Calculations on SrAu2SnSe4 (I222) (external pressure of 8 GPa) with DFT-r2SCAN (remark: doubtful: the gap is so narrow that the bands may be crossed or inverted) yield a calculated Eg of 0.04 eV.
Calculations on A15 Ti3Ir (Pm-3n) (+1% strain applied along the [001] axis) with HSEsol yield a calculated Eg of 0.00 eV. Experimentally, unstrained Ti3Ir (Pm-3n) has a band gap of 0 eV (a metal, no gap).
Calculations on Hf2Zr2CN3 (R-3m) with LAK yield a calculated Eg of 0.00 eV.
Calculations on BaSrAl4Ge4 (Cmmm) ([100], [001] shear strain component = +3%) with MS1 yield a calculated Eg of 0.00 eV.